Calculated properties

Calculations on NaLiPbGeBr$_6$ (#146) with HSE06+BSE yield an exciton binding energy (lowest direct state) of 0.707 eV, an energy of the lowest optically active exciton of 3.247 eV and an index of refraction at 589 nm (excitons included) of 2.269.
Calculations on PdB (#62) with PBEsol+DMFT yield a largest persistent d-electron local moment in the paramagnet of 0.000 μ_B, a maximum equal-time d-shell moment of 0.865 μ_B and a quasiparticle mass enhancement of 1.033.
With HSE12s, we obtain for fluorite-type copper dialuminide (#225) a calculated energy gap of 0.00 eV. Experiment gives CuAl2 (CuAl2 type, I4/mcm) a band gap of 0 eV (a metal, no gap).
With PET-OMat-S (machine-learned potential), we obtain for PdAuNiSn2 (P3m1) a bulk modulus B$_0$ of 101 GPa.
Calculations on PdRu (#164) (2 + 2 superlattice) with PET-OMAD-S (machine-learned potential) yield a V/N of 13.9 Å³ per atom.
With AM05, we obtain for NbVRu$_4$Zn$_2$ (#123) (1 + 1 superlattice) a DOS near E$_F$ (about ±0.4 eV) of 0.667 states/eV per atom.
With LDA, we obtain for RbTlF$_2$ (#38) (3 + 3 superlattice) (remark: doubtful: it includes the strain energy of another functional's geometry) a heat of formation of -2.45 eV/atom.
Calculations on CuInSeS (#25) (1 + 1 superlattice) with MS2 yield a V/N of 22.7 Å³ per atom.
With r2SCAN+SOC, we obtain for BaSrO$_2$ (#187) (1 + 1 superlattice) a V/N of 18.7 Å³ per atom.
Calculations on IrGe (P63/mmc) with PET-OMat-S (machine-learned potential) yield a bulk modulus B$_0$ of 183 GPa.
With SOGGA, we obtain for AgIn3SbAsSe2 (Pmm2) (1 + 1 superlattice) a V/N of 29.0 Å³ per atom.
Calculations on aluminum selenide (#44) with r2SCAN+D4 yield a V/N of 24.9 Å³ per atom. Measurements on Al2Se3 (Cc) find a volume of 24.63 Å³/atom (diffraction).
With PBEsol+DMFT, we obtain for Y$_2$RuZnC (#123) a largest persistent d-electron local moment in the paramagnet of 0.015 μ_B, a maximum equal-time d-shell moment of 1.521 μ_B and a quasiparticle mass enhancement of 1.045.
With GGA-PBEsol, we obtain for Hf$_2$TeSe (#26) a heat of formation of -0.89 eV/atom.
Calculations on ZrRu$_2$SiGe (#123) (1 + 1 superlattice) with PBEsol+DMFT yield a largest persistent d-electron local moment in the paramagnet of 0.045 μ_B, a maximum equal-time d-shell moment of 1.432 μ_B and a quasiparticle mass enhancement of 1.075.
Calculations on Ag2Au2SnGeO4 (C2) (1 + 1 superlattice) with r²SCAN yield a density ρ of 8.739 g cm⁻³, a mean nearest-neighbour (NN) spacing of 2.044 Å, a lattice constant a of 8.076 Å, a unit cell dimension b of 9.117 Å, a lattice constant c of 5.764 Å and a β angle of the conventional unit cell of 129.2 deg.
Calculations on ZrTaV4 (F-43m) (1 + 1 superlattice) with HSE yield a V/N of 15.4 Å³ per atom.
With LDA+U, we obtain for TmCd$_3$ (#221) a DOS near E$_F$ (about ±0.4 eV) of 1.528 states/eV per atom, a spin polarization near the Fermi level of -62.39 % and a largest local magnetic moment (spin contribution) of 1.171 μ_B.
Calculations on Mn2Rh2Co2AlGa (P-4m2) (1 + 1 superlattice) with GGA-PBEsol yield a heat of formation of -0.40 eV/atom.
Calculations on CoIrAl$_2$ (#123) (4 + 4 superlattice) with MACE-MPA-0 (machine-learned potential) yield a V/N of 12.7 Å³ per atom.
With HSE, we obtain for Bi$_2$TaNbO$_8$ (#3) (1 + 1 superlattice) a calculated energy gap of 3.48 eV.
With PET-OMAD-S (machine-learned potential), we obtain for LaAuIn3 (I4mm) a bulk modulus B$_0$ of 62 GPa.
With r²SCAN, we obtain for TiMo (Pmmm) (1 + 1 superlattice) an average nearest-neighbor distance around Mo (CN = 11) of 2.855 Å.
Calculations on Ba$_2$CPNBr$_2$ (#8) with GW (G0W0 from HSE06) yield a calculated energy gap of 4.68 eV.
Calculations on HfNi2Si2 (I4/mmm) with LAK yield a DOS near E$_F$ (about ±0.4 eV) of 0.525 states/eV per atom.
Calculations on Hf$_2$Pd$_2$Ni$_2$ZnGa (#115) (2 + 2 superlattice) with MACE-MPA-0 (machine-learned potential) yield a V/N of 15.3 Å³ per atom.
With TM, we obtain for CeAuGe (#186) a DOS near E$_F$ (about ±0.4 eV) of 1.303 states/eV per atom, a spin polarization near the Fermi level of 70.55 % and a largest local magnetic moment (spin contribution) of 0.892 μ_B. When CeAuGe (P63mc) is measured, the ordered moment is 1.05 μB (for Ce, 1.5 K, neutron powder diffraction).
With HSE06+D3, we obtain for a sheet of SrH$_2$S$_2$ (two layers, parallel, H over Sr) a conduction band minimum below the vacuum level of 1.11 eV.
Calculations on Ta$_8$CuAuGa$_2$ (#89) (1 + 1 superlattice) with GGA-PBEsol yield a heat of formation of -0.11 eV/atom.
Calculations on TaNbAl$_6$ (#129) (2 + 2 superlattice) with MS-PBEl yield a V/N of 15.9 Å³ per atom.
With HISS, we obtain for CdHgZn$_4$Se$_2$Te$_4$ (#21) (1 + 1 superlattice) a calculated energy gap of 0.74 eV.
Calculations on rhombohedral Cu3KCsRbP2 (R-3m) (superlattice with 2/2 periodicity) with HSE yield a m$_h$* (harmonic average over directions) of 1.018 m_e.